PBE+D3(BJ) gives InAl3P2As2 (Pm, monoclinic) a calculated lowest direct band-gap energy E_dir of 1.151 eV.

DFT (PBEsol) predicts that TiSiO4 (F-43m, cubic) has a calculated lowest direct band-gap energy E_dir of 4.237 eV.

revPBE gives Sr2AlTaO6 (P4/mmm, tetragonal) a calculated lowest direct band-gap energy E_dir of 1.783 eV.

HSE06@PBE predicts that wurtzite CdSe has a calculated lowest direct band-gap energy E_dir of 1.434 eV. When it is measured, the band gap is 1.74 eV (α, 298 K).

DFT (LDA) predicts that a two-dimensional structure of MoTe2 (uniaxially strained by +4.8% along a shortest lattice vector, transverse dimensions unchanged) has a calculated lowest direct band-gap energy E_dir of 0.995 eV.

hybrid DFT (HSE06) gives PbCd4SeTe4 (R3m, rhombohedral) a calculated lowest direct band-gap energy E_dir of 1.418 eV.

HSE06+D3(BJ) gives Cu2InGaO4 (P2/m, monoclinic) a calculated lowest direct band-gap energy E_dir of 2.084 eV.

HSE06@PBE gives InGaAl2SbAs3 (Amm2, orthorhombic) a calculated lowest direct band-gap energy E_dir of 1.125 eV.

DFT (PBEsol) gives In2GaAl5N8 (P3m1) a calculated lowest direct band-gap energy E_dir of 0.923 eV.

r2SCAN+D4 predicts that trigonal Se (P3221) (remark: doubtful: it relaxed to a cell whose proportions differ from the given one's by over 8%) has a calculated lowest direct band-gap energy E_dir of 1.355 eV. When Se (P3221) is measured, the smallest direct gap is 1.95 eV (at an unstated temperature).

DFT (r2SCAN) gives sinoite (Si2N2O) (+1% (100) biaxial strain) a calculated lowest direct band-gap energy E_dir of 5.502 eV.

PBE0 gives CdZnGa4O8 (F-43m, cubic) (at the lattice parameters of CdZnAl4O8) a calculated lowest direct band-gap energy E_dir of 5.064 eV.

DFT (PBE) gives AuInO3 (C2/c, monoclinic) (-3% (010) biaxial strain, out-of-plane dimension fixed) a calculated lowest direct band-gap energy E_dir of 1.429 eV.

DFT (r2SCAN) predicts that GeAs2S2Te2 (Cm, monoclinic) (at the lattice parameters of GeSb2S2Te2) has a calculated lowest direct band-gap energy E_dir of 0.434 eV.

WC predicts that TaNb3N4 (Pmm2) has a calculated lowest direct band-gap energy E_dir of 0.629 eV.

HSE06@PBE gives MgGeO3 (R32, rhombohedral) (+1.6% (11-20) biaxial strain, out-of-plane dimension fixed) a calculated lowest direct band-gap energy E_dir of 4.577 eV. As measured, unstrained MgGeO3 (Pbca) has an optical gap of 5.68 eV (polycrystal, 295 K, diffuse reflectance).

GLLB-SC gives TlCl (Fm-3m, cubic) (+1.5% [001] uniaxial strain) a calculated lowest direct band-gap energy E_dir of 4.691 eV. Experimentally, unstrained TlCl (Pm-3m) has a smallest direct gap of 3.42 eV.

hybrid DFT (HSE06) predicts that In6P5As (Pm) has a calculated lowest direct band-gap energy E_dir of 1.296 eV.

DFT (PBEsol) gives Ge7Si3 (R3m) a calculated lowest direct band-gap energy E_dir of 0.327 eV.

optB88-vdW predicts that Li5Cl4Br (Immm) has a calculated lowest direct band-gap energy E_dir of 5.758 eV.

DFT (PBEsol) gives SrAl2HfO6 (I-42m, tetragonal) a calculated lowest direct band-gap energy E_dir of 3.174 eV.

PBE0@PBE predicts that LiZnPS4 (I-4) (-1.5% biaxial strain in the (001) plane) has a calculated lowest direct band-gap energy E_dir of 4.919 eV.

PBE0 gives Ga2PAs (R3m, rhombohedral) (at the lattice parameters of In2PAs) a calculated lowest direct band-gap energy E_dir of 0.752 eV. When GaP0.5As0.5 (alloy, F-43m) is measured, the smallest direct gap is 2.04 eV (polycrystal, 1e+17 carriers per cm³, 300 K, electroreflectance).

DFT (PBEsol) gives Cd2PbSe3 (I-4m2, tetragonal) a calculated lowest direct band-gap energy E_dir of 0.897 eV.